C10H6Cl2N2S2 (P-1): theory against experiment

Volume. Calculations give 12.51 Å³/atom with r²SCAN+D3(BJ)-ATM, 12.18 Å³/atom with r²SCAN+rVV10, 12.28 Å³/atom with rVV10, 12.34 Å³/atom with r²SCAN+D3(BJ), 11.39 Å³/atom with PBEsol+D3(BJ), 11.77 Å³/atom with PET-OMAD-S+D3(BJ) (machine-learned potential), 12.52 Å³/atom with PET-MAD-S 1.6+D3(BJ) (machine-learned potential) and 13.01 Å³/atom with HSE06+D3. In the lab it is 12.72 Å³/atom (153 K, diffraction).